DFT results

crystal  symmetry  system  theory  remark  result  observed
Hg2MgSTe2  #8  -  PBEsol  without LO-TO splitting  maximum zone-center phonon frequency (no LO-TO splitting) 338 cm⁻¹  -
SrHfAu2  #123  -  LDA  -  volume per atom 21.2 Å3/atom  -
Rb2ZnO2  I4/mmm  -  EV93  -  electron effective mass m* 0.60 m_e  -
3R-tungsten disulfide  #160  -  rev-vdW-DF2  -  volume per atom 18.0 Å3/atom  volume 17.74 Å³/atom (diffraction)
Ga7As6Sb  R3m  -  PET-OMAD-S+D3(BJ) (machine-learned potential)  -  elastic constant C44 31.84 GPa; Poisson's ratio (Voigt–Reuss–Hill average) 0.271; Vickers hardness predicted by an empirical model 5.457 GPa; longitudinal wave velocity of the polycrystalline aggregate 4.563 km s⁻¹; vt (polycrystal) 2.557 km s⁻¹; ΘD (elastic) 299.1 K  -
NbNiGa  #216  -  HSE06  -  volume per atom 15.4 Å3/atom  -
Mg2ScSn  #123  -  PBEsol  -  bulk modulus B0 60 GPa  -
Al3B2As4Sb  #160  -  PBEsol  -  min. optical phonon freq. at Γ (imag. as negative) 33.69 cm⁻¹  -
palladium tetrafluoride  #43  +2.4% biaxial strain in the (001) plane  LDA  -  calculated Eg 0.76 eV  -
Sc3Ni6Zn2In  Immm  -  PBEsol  -  bulk modulus B0 138 GPa  -
wurtzite CdSe  P63mc  -  PET-OMAD-S (machine-learned potential)  -  average lattice thermal conductivity at 300 K 7.882 W m-1 K-1; in-plane (⊥ c) lattice thermal conductivity at 300 K 7.414 W m-1 K-1; κL,c(300 K) 8.818 W m-1 K-1; average lattice thermal conductivity of the isotopically pure crystal at 300 K 8.092 W m-1 K-1  thermal conductivity 0.063 W/(cm K) (300 K), thermal conductivity 6.2 W/(m K) (hexagonal, point group 6mm, single crystal, in the basal plane, 293 K), thermal conductivity 6.9 W/(m K) (hexagonal, single crystal, along c, undoped)
Rb4TlF5  #79  -  PET-MAD-S 1.6 (machine-learned potential)  -  min. optical phonon freq. at Γ (imag. as negative) 49.92 cm⁻¹  -
HfZrGeP  #160  -  PBEsol  without LO-TO splitting  maximum zone-center phonon frequency (no LO-TO splitting) 373 cm⁻¹  -
CsAcSe2  #194  -  LDA  -  elastic constant C33 55.24 GPa; elastic constant C44 19.56 GPa; Poisson's ratio (Voigt–Reuss–Hill average) 0.282; longitudinal wave velocity of the polycrystalline aggregate 3.156 km s⁻¹; vt (polycrystal) 1.738 km s⁻¹; ΘD (elastic) 174.7 K  -
Ta3MoSi2  Fmm2  -  MACE-MPA-0 (machine-learned potential)  -  min. optical phonon freq. at Γ (imag. as negative) 85.62 cm⁻¹  -
Ag2AlBSe4  I-4  -  TASK  doubtful  orientationally averaged effective hole mass (harmonic average) 0.814 m_e  -
Cd3GeI8  R-3m  -0.5% biaxial strain in the (0001) plane  HSE06  -  calculated Eg^dir 3.128 eV  -
OsBiSb  #31  -  PET-OMat-S+D3(BJ) (machine-learned potential)  -  Voigt–Reuss–Hill shear modulus 66.22 GPa; VRH Young's modulus 168.9 GPa; Poisson's ratio (Voigt–Reuss–Hill average) 0.275; longitudinal wave velocity of the polycrystalline aggregate 4.104 km s⁻¹; vt (polycrystal) 2.285 km s⁻¹; ΘD (elastic) 267.4 K  -
Cd2Zn3STe4  #160  -  LDA  -  volume per atom 27.9 Å3/atom  -
TaW2Nb  #216  -  LDA  without LO-TO splitting  maximum zone-center phonon frequency (no LO-TO splitting) 239 cm⁻¹  -
La3ZnN  #123  -  r2SCAN  -  ρab (phonon-limited, 300 K) 58.76 micro-ohm cm; phonon-limited electrical resistivity ρc at 300 K 114.6 micro-ohm cm; electron-phonon coupling constant λ 1.219; electron mean free path at 300 K 2.226 nm  -
Zr4AgGa  I422  -2.4% uniaxial strain along [100], other dimensions held  HISS  -  calculated Eg 0.00 eV  -
Ti4AsN2S  #187  -  MACE-MPA-0 (machine-learned potential)  -  Voigt–Reuss–Hill shear modulus 109.9 GPa; VRH Young's modulus 278.9 GPa; elastic constant C11 326.3 GPa; elastic constant C12 125.7 GPa; elastic constant C13 152.5 GPa; elastic constant C33 299.0 GPa  -
Li4OI2  #139  on the lattice of Li4OBr2  PBEsol  without LO-TO splitting  maximum zone-center phonon frequency (no LO-TO splitting) 616 cm⁻¹  -